K3NiO2 (P41212): theory against experiment

Lattice constant a
- calculated, DFT (r2SCAN): 6.023 Å
- calculated, hybrid DFT (HSE06): 6.045 Å
- expt.: 6.034 Å (303 K, powder X-ray diffraction)

Lattice constant c
- calculated, DFT (r2SCAN): 13.74 Å
- calculated, hybrid DFT (HSE06): 13.98 Å
- expt.: 14.062 Å (303 K, powder X-ray diffraction)
- expt.: 14.052 Å (X-ray powder diffraction)
- expt.: 14.059 Å (diffraction)

Volume
- calculated, DFT (r2SCAN): 20.77 Å³/atom
- expt.: 21.34 Å³/atom (diffraction)